{"formula": "zirconium oxysulfide", "sg": "P213", "case": "(001) facet, 11.3 Å thick film", "xc": "SevenNet-0+D3(BJ) (machine-learned potential)", "surface energy per unit area [J/m²]": 1.7}
{"formula": "Mg2Pr", "sg": "Fd-3m", "case": "neutral Mg-on-Pr antisite, 24-atom host supercell", "xc": "r2SCAN", "maximum site-projected spin moment [μB]": 2.496}
{"formula": "NbO4W", "sg": "Cmmm", "case": "(010) facet, 3.5 Å thick film", "xc": "PBEsol", "surface energy per unit area [J/m²]": 1.4}
{"formula": "Ta3NbO10", "sg": "Amm2", "xc": "LDA", "calculated largest energy gap near the Fermi level [eV]": 2.526, "calculated E_gap (HOMO-LUMO) [eV]": 2.526}
{"formula": "NbPt2", "sg": "Immm", "case": "(010) facet, 6.0 Å thick film", "xc": "PBE", "calculated VBM–CBM gap [eV]": 0.0}
{"formula": "HfO6Sr2Ti", "sg": "I4/m", "case": "neutral vacancy on the Sr sublattice, relative to the pure elements, supercell of 40 atoms", "xc": "PBE", "remark": "doubtful: it includes the strain energy of another functional's geometry", "ΔE_f [eV]": 8.3}
{"formula": "ZrSSe", "sg": "P1", "case": "Al substituting for Zr (next to 3 S and 3 Se), 1 in 12", "xc": "r²SCAN+rVV10", "calculated largest energy gap near the Fermi level [eV]": 0.828, "calculated E_gap (HOMO-LUMO) [eV]": 0.000, "measured": "undoped ZrSSe (alloy, P-3m1): band gap 1.32 eV (optical absorption)"}
{"formula": "NbS3SeSn", "sg": "P3m1", "xc": "PBE+D3(BJ)", "lattice parameter along the a axis [Å]": 3.547, "lattice parameter c [Å]": 11.63}
{"formula": "BNbO4", "sg": "I41/amd", "case": "(110) surface, 4.4 Å film", "xc": "WC", "ionisation energy [eV]": 7.7}
{"formula": "anatase hafnia", "case": "(100) facet, 6.0 Å thick film", "xc": "PBE", "remark": "doubtful: it includes the strain energy of another functional's geometry", "surface energy per unit area [J/m²]": 1.0}
{"formula": "CdHg2Te5Zn2", "sg": "Cm", "case": "(010) facet, 6.6 Å thick film", "xc": "LDA", "surface energy per unit area [J/m²]": 0.3}
{"formula": "B2NP", "sg": "P3m1", "case": "(11-20) facet, 5.8 Å thick film", "xc": "PBE", "remark": "doubtful: it includes the strain energy of another functional's geometry", "surface energy per unit area [J/m²]": -0.5}
{"formula": "Mo3Te8Zr", "sg": "Pm", "case": "P substitutional on Te (site 3 of 8), 1-in-16 replacement", "xc": "LDA", "remark": "doubtful: it includes the strain energy of another functional's geometry", "substitution energy [eV]": 0.4}
{"formula": "BBeTi", "sg": "P-6m2", "case": "(11-20) facet, 6.6 Å thick film", "xc": "PBE", "average DOS within approximately ±0.2 eV of the Fermi level [states/eV per atom]": 0.776}
{"formula": "Ge3N8Si3", "sg": "Pm", "case": "O substitutional on N (site 4 of 8), 1-in-16 replacement", "xc": "PBEsol", "lattice parameter along the a axis [Å]": 7.874, "lattice parameter b [Å]": 2.994, "lattice parameter c [Å]": 7.909, "⟨d⟩ from the doped site to its 3 NNs [Å]": 1.899, "relative change in volume per atom [%]": 1.390}
{"formula": "distrontium cuprate", "sg": "Immm", "case": "neutral vacancy on the O sublattice (next to 2 Cu), 30-atom host supercell", "xc": "PBE", "average DOS within approximately ±0.4 eV of the Fermi level [states/eV per atom]": 0.145}
{"formula": "elemental silver", "case": "substitutional Pd, 1-in-27 replacement", "xc": "r2SCAN", "remark": "doubtful: the k-mesh, or the interpolation on it, may be too coarse", "average DOS within approximately ±0.4 eV of the Fermi level [states/eV per atom]": 0.320}
{"formula": "trigonal Cr2K3NaO8", "case": "neutral vacancy on the O sublattice (site 2 of 2), 28-atom host supercell", "xc": "PBE", "remark": "doubtful", "maximum site-projected spin moment [μB]": 1.099}
{"formula": "AlCu", "sg": "C2/m", "case": "neutral Cu-on-Al antisite, 36-atom host supercell", "xc": "PBE", "average nearest-neighbor outward relaxation at the defect site [Å]": -0.030, "max. displacement of host atoms [Å]": 0.051}
{"formula": "C14 HfAl2", "sg": "P63/mmc", "case": "(10-10) surface, 13.5 Å film", "xc": "r2SCAN", "average DOS within approximately ±0.2 eV of the Fermi level [states/eV per atom]": 0.381}
{"formula": "CsSbF6", "sg": "R-3", "case": "(11-20) surface, 3.8 Å film", "xc": "LDA", "EA [eV]": 4.3}
{"formula": "GaN4Sc3", "sg": "Pmmm", "case": "neutral vacancy on the N sublattice (site 2 of 3), 32-atom host supercell", "xc": "PBEsol", "average nearest-neighbor outward relaxation at the defect site [Å]": 0.062, "max. displacement of host atoms [Å]": 0.093}
{"formula": "Mo2Si8TaW", "sg": "Cmm2", "case": "(010) facet, 11.8 Å thick film", "xc": "r²SCAN+rVV10", "average DOS within approximately ±0.2 eV of the Fermi level [states/eV per atom]": 0.336}
{"formula": "Cd2SeTe", "sg": "P-4m2", "xc": "bond-order (force field)", "mean atomic volume [A^3/atom]": 31}